First-principles data

At the DFT-LDA level, PbS5Sn4 (space group I4) (remark: doubtful: it includes the strain energy of another functional's geometry) shows an energy of formation of -0.54 eV/atom.
According to r2SCAN meta-GGA, the Cl_O defect (site 1 of 3) in CaGeHfO5 (space group C2/c) (1/20 substitution) has a calculated widest gap near the Fermi level of 3.930 eV and a calculated gap between filled and empty levels of 0.000 eV.
At the PET-OMat-S (machine-learned potential) level, the (101) surface of Fe3Co2Pd (space group P4/mmm) (10.4 Å film) shows a surface energy of 2.17 J/m2.
At the HSE06 hybrid DFT level, a thin film exposing the (11-20) face of NiSn (thickness ≈ 14 Å, Sb substituted for the outermost Sn) (remark: doubtful) shows a density of states within about 0.2 eV of the Fermi level of 0.467 states/eV per atom.
According to HSE06 hybrid DFT, the (100) surface of InAl5As6 (space group C2) (12.2 Å film) has an ionization energy of 5.77 eV.
At the r2SCAN-L level, the Va_Pt^{0} defect (next to 6 Se) in Pt2Se3 (space group C2/m) (30-atom supercell) shows a density of states within about 0.4 eV of the Fermi level of 0.470 states/eV per atom.
According to r2SCAN+SOC, Au3Cu2Ge (space group P4/mmm) has a density of states within about 0.2 eV of the Fermi level of 0.308 states/eV per atom.
At the rev-vdW-DF2 level, a two-dimensional (2D) nanosheet of HfS3TeZr (space group Pm) (layer count 1) shows a density of states within about 0.2 eV of the Fermi level of 0.195 states/eV per atom.
At the HISS level, the Va_Zr^{0} defect (14-fold site) in Fe2RuZr3 (space group P4/mmm) (24-atom supercell) shows a density of states within about 0.4 eV of the Fermi level of 0.390 states/eV per atom, a spin polarisation near the Fermi level of 4.67 %, a net spin moment of the cell of 13.87 μB and a largest spin moment on one atom of 2.607 μB.
At the rev-vdW-DF2 level, ZnSnS3 (space group R-3) shows an energy of formation of -0.58 eV/atom.
According to r2SCAN meta-GGA, a neutral Ni-on-Te antisite in Ni5InTe (space group P4/mmm) (28-atom cell, from the pure elements) has a defect formation energy of 1.93 eV.
According to GW (G0W0@HSE06), Ga substituting for Zn in BeZn3S4 (space group P-43m) (1 in 12) has a calculated widest gap near the Fermi level of 2.617 eV and a calculated gap between filled and empty levels of 0.987 eV.
At the BEEF-vdW level, the (100) surface plane of InN3Sc2 (space group Pmmn) (d_slab = 9.6 Å) shows an electron affinity of 3.98 eV.
At the r2SCAN+rVV10+SOC level, the (110) surface plane of CuRh5 (space group P4/mmm) (d_slab = 3.8 Å) shows a surface energy of 2.87 J/m2.
According to HSE06 hybrid DFT, the (110) surface plane of CrMo (space group Pm-3m) (d_slab = 12.7 Å) has a density of states within about 0.2 eV of the Fermi level of 0.511 states/eV per atom.
At the vdW-DF3-opt2 level, Au2BiInSn (space group P3m1) shows a density of states within about 0.4 eV of the Fermi level of 0.424 states/eV per atom.
According to r2SCAN meta-GGA, AgAsBa4 (space group P2/m) has a volume of 52.4 Å³/atom.
According to HISS, the (001) surface plane of CaGePt (space group P2_1/c) (d_slab = 10.5 Å) (remark: doubtful: it includes the strain energy of another functional's geometry) has a surface energy of 1.41 J/m2.
According to mBEEF, delafossite copper gallium oxide has a median energy of the optical transitions of 5.918 eV.
According to N12, the Al_Si defect in Fe3C-type Pt3Si (1/8 substitution) has a density of states within about 0.4 eV of the Fermi level of 0.334 states/eV per atom.
According to BEEF-vdW, a neutral Si vacancy (9-fold site) in La2PtSi2 (space group C2/m) (30-atom cell, from the pure elements) (remark: doubtful: it includes the strain energy of another functional's geometry) has a defect formation energy of 2.12 eV.
According to HSE06 hybrid DFT, the Au_Ru defect (site 5 of 11) in Rh3Ru11 (space group P3m1) (doped with 9.09% gold) has a density of states within about 0.4 eV of the Fermi level of 0.715 states/eV per atom.
According to mBEEF, the Re_Sr defect (9-fold site) in n = 2 Ruddlesden–Popper O7Sr3Ti2 (1/12 substitution) has a calculated widest gap near the Fermi level of 1.748 eV and a calculated gap between filled and empty levels of 0.218 eV. Measurements on undoped O7Sr3Ti2 (I4/mmm) find a band gap of 3.14 eV (powder, UV-visible diffuse reflectance).
At the r2SCAN+rVV10 level, the Va_Na^{0} defect (site 3 of 4) in InNa5S4 (space group P2_1/m) (40-atom supercell) (remark: doubtful: the moment doesn't fit the electron count, so bands are partly filled on this k-mesh) shows a net spin moment of the cell of 0.746 μB and a largest spin moment on one atom of 0.066 μB.